First-principles data

* Al5As2BiP2 (space group R3m, no. 160): GFN1-xTB (tight binding) volume per atom 24.1 Å³ per atom
* chalcopyrite AgAlSe2, +2% [001] uniaxial strain: r2SCAN meta-GGA energy relative to the unstrained structure 0.890 meV per atom, σ_uniaxial (tensile > 0) 0.596 GPa
* SSn (space group Cmc21, no. 36), at 4 GPa: vdW-DF volume per atom 25.0 Å³ per atom; vs experimental value: SSn (Pnma) at ambient pressure: volume = 24.31 Å³/atom (diffraction)
* HgMgP4Pb2 (space group I-4, no. 82): PET-OMAD-S (machine-learned potential) E_form 0.10 eV/atom